Computed values

With r²SCAN+rVV10, we obtain for tetragonal BiGa [P4/nmm, tetragonal] a shear modulus of 10 GPa and a Young's modulus of 27 GPa. Calculations on InGeSiP [Cc] with r²SCAN+rVV10 yield a shear modulus of 46 GPa and a Young's modulus of 114 GPa. Calculations on tetragonal ordered Mg₀.₅Zn₀.₅SiP₂ [I4̄, tetragonal] with r²SCAN+rVV10 yield a shear modulus of 46 GPa and a Young's modulus of 118 GPa. With r2SCAN, we obtain for trigonal O₃SnTi [P3̄1c, trigonal] a shear modulus of 23 GPa and a Young's modulus of 56 GPa. With r²SCAN+U, we obtain for rhombohedral AsCu₃O₃ [R3c, rhombohedral] (NSP calculation) a shear modulus of 5.5 GPa and a Young's modulus of 15.1 GPa. With r²SCAN+U, we obtain for tetragonal Mg₇NiO₈ [P4/mmm, tetragonal] a shear modulus of 131 GPa and a Young's modulus of 314 GPa. With r²SCAN+rVV10, we obtain for cubic NiSc [Pm3̄m, cubic] a shear modulus of 50 GPa and a Young's modulus of 132 GPa. Calculations on rhombohedral Mg₁₃S₆Se₇ [R3̄m, rhombohedral] with r2SCAN yield a shear modulus of 51 GPa and a Young's modulus of 123 GPa. With r2SCAN, we obtain for trigonal GaLi₂Pt₃ [P3̄m1, trigonal] a shear modulus of 73.1 GPa and a Young's modulus of 189 GPa. With r²SCAN+rVV10, we obtain for cubic SSn [P2₁3, cubic] a shear modulus of 8 GPa and a Young's modulus of 22 GPa. Experiment gives SSn (Pnma) a shear modulus of 23.1 GPa (at room temperature, from the speeds of sound, on a sintered polycrystal) and a Young's modulus of 39.6 GPa (ultrasonic pulse echo). With r2SCAN, we obtain for rhombohedral Ga₇N₆ [R3m, rhombohedral] a shear modulus of 101 GPa and a Young's modulus of 253 GPa. With r2SCAN, we obtain for ReNiB [Pnma] a shear modulus of 136 GPa and a Young's modulus of 360 GPa. Calculations on monoclinic ordered Tl₂Cd₀.₅Zn₂.₅Te₄ [C2, monoclinic] with r2SCAN yield a shear modulus of 17 GPa and a Young's modulus of 43 GPa. Calculations on orthorhombic BiMnO₅Ti [Pbam, orthorhombic] with r²SCAN+U yield a shear modulus of 68 GPa and a Young's modulus of 173 GPa. With r2SCAN, we obtain for hexagonal BSi [P6₃/mmc, hexagonal] a shear modulus of 36 GPa and a Young's modulus of 101 GPa. With r²SCAN+U, we obtain for hexagonal GaHfMo₃O₈ [P6₃mc, hexagonal] a shear modulus of 59 GPa and a Young's modulus of 157 GPa. Calculations on tetragonal AlVZn₂ [P4/mmm, tetragonal] with r2SCAN yield a shear modulus of 87 GPa and a Young's modulus of 203 GPa. Calculations on tetragonal P₄PdSi₃ [I4̄2m, tetragonal] with r2SCAN yield a shear modulus of 57 GPa and a Young's modulus of 147 GPa. With r2SCAN, we obtain for hexagonal Al₃La₄ [P6/mmm, hexagonal] a shear modulus of 23 GPa and a Young's modulus of 59 GPa. Calculations on triclinic Cu₂K₄O₃ [P1̄, triclinic] with r²SCAN+U yield a shear modulus of 12 GPa and a Young's modulus of 31 GPa. With r2SCAN, we obtain for orthorhombic CaCdMg₄Pd [Cmcm, orthorhombic] a shear modulus of 20.2 GPa and a Young's modulus of 53 GPa. With r2SCAN, we obtain for Ruddlesden-Popper IrO₄Sr₂ a shear modulus of 52 GPa and a Young's modulus of 139 GPa. With r2SCAN, we obtain for orthorhombic La₃Ni₃Si₇ [Amm2, orthorhombic] a shear modulus of 73 GPa and a Young's modulus of 180 GPa. With r2SCAN, we obtain for tetragonal GePd₄ScSnY [P4/mmm, tetragonal] a shear modulus of 25 GPa and a Young's modulus of 72 GPa. Calculations on monoclinic Br₃OTa [P2₁/m, monoclinic] with PBEsol yield a shear modulus of 7 GPa and a Young's modulus of 18 GPa. With r2SCAN, we obtain for CsDySb2Te5 [Pnma] a shear modulus of 13 GPa and a Young's modulus of 32 GPa. Calculations on tetragonal IrTi [P4/mmm, tetragonal] with r2SCAN yield a shear modulus of 90 GPa and a Young's modulus of 240 GPa. Calculations on TiV2 [P-3m1] with r²SCAN+rVV10 yield a shear modulus of 48 GPa and a Young's modulus of 127 GPa. With LDA, we obtain for hexagonal NNd [P6₃mc, hexagonal] a shear modulus of 33 GPa and a Young's modulus of 91 GPa. Calculations on W4B4Se11S [P-3m1] with r²SCAN+rVV10 yield a shear modulus of 38 GPa and a Young's modulus of 92 GPa. Calculations on monoclinic HfO₈W₂ [C2/c, monoclinic] with r²SCAN+U yield a shear modulus of 43 GPa and a Young's modulus of 107 GPa. Calculations on orthorhombic Lu₂PdSi₃ [C222₁, orthorhombic] with r2SCAN yield a shear modulus of 62 GPa and a Young's modulus of 158 GPa.